## tetragonal Cl₂Fe₂O₄Sr₃ [I4/mmm]
r²SCAN+rVV10 results
enthalpy of formation: -2.5 eV per atom

## tetragonal AuNi₉Sn₂ [P4/mmm], in the Ni₉InSn₂ lattice
DFT-PBEsol results
total magnetic moment per atom: 0.1 μB/atom

## monoclinic AgNi₃SbSn₂ [Cm], at p = 8 GPa
LAK results
density of states N(E) averaged over approximately EF ± 0.2 eV: 0.365 states/eV per atom

## KRb5Cu2Br4 [C2/m]
DFT-PBEsol results
K0: 12 GPa

## rhombohedral AgMo [R-3m]
mBEEF results
enthalpy of formation: 0.6 eV per atom

## Rh3Co [Pm-3m]
DFT-PBEsol results
cell parameter a: 3.722 Å
calculated density: 11.84 g/cm³
average distance from each atom to its closest neighbor: 2.632 Å
smallest first-neighbour distance of rhodium: 2.632 Å
maximum first-shell bond length around rhodium: 2.632 Å

## Pt5NiZn4 [P4/mmm]
PBEsol+DMFT results
largest paramagnetic-state d-shell local moment at long times: 0.474 Bohr magnetons
highest instantaneous on-site magnetic moment of the d electrons: 1.044 Bohr magnetons
m*/m_band: 1.673

## Ba3PtO4 [R-3c]
DFT-r2SCAN results
enthalpy of formation: -2.1 eV per atom

## rhombohedral EuHg [R-3m]
DFT-HSE06 results
density of states N(E) averaged over approximately EF ± 0.4 eV: 0.645 states/eV per atom
DOS spin polarization near EF: 17.76 %
largest atomic spin magnetic moment: 7.093 Bohr magnetons

## CrPt4PdP [P4/mmm]
PET-OMat-S (machine-learned potential) results
polycrystalline shear modulus in the Voigt-Reuss-Hill approximation: 61.12 GPa
modulus of elasticity (Hill average): 165.2 GPa
C11: 255.5 GPa
C12: 181.2 GPa
C13: 129.3 GPa
C33: 274.6 GPa

## VPt2Al4 [R-3m], +1% uniaxial strain along [1-100]
DFT-r2SCAN results
remark: not the ground state; doubtful: the result may have an error that comes from the set-up or the analysis
largest atomic spin magnetic moment: 2.322 Bohr magnetons

## CdAuF5 [P-1], on the lattice of CaAuF5
DFT-PBEsol results
directionally averaged hole effective mass (harmonic mean): 2.226 m_e
polycrystalline shear modulus in the Voigt-Reuss-Hill approximation: 11.40 GPa
modulus of elasticity (Hill average): 28.13 GPa
polycrystalline P-wave velocity: 2.446 km s⁻¹
polycrystalline transverse sound velocity: 1.442 km s⁻¹

## orthorhombic Fe₂Ir₅Si [Pbam]
DFT-r2SCAN results
remark: not the ground state
polycrystalline P-wave velocity: 5.021 km s⁻¹
polycrystalline transverse sound velocity: 2.486 km s⁻¹
θD from the mean sound velocity: 348.2 K

## rhombohedral PtS₆SnTi [R3]
r²SCAN+D3(BJ) results
computed smallest valence-to-conduction band gap at the same k-point: 1.069 eV

## MnCo3 [P63/mmc]
HISS results
total magnetic moment per atom: 2.5 μB/atom
expt.: Co0.75Mn0.25 (alloy, Fm-3m): saturation moment per atom 0.5 μB (magnetisation)

## monoclinic BIn₃P₂Sb₂ [Pm]
DFT-HSE06 results
remark: doubtful: it includes the strain energy of another functional's geometry
enthalpy of formation: 0.1 eV per atom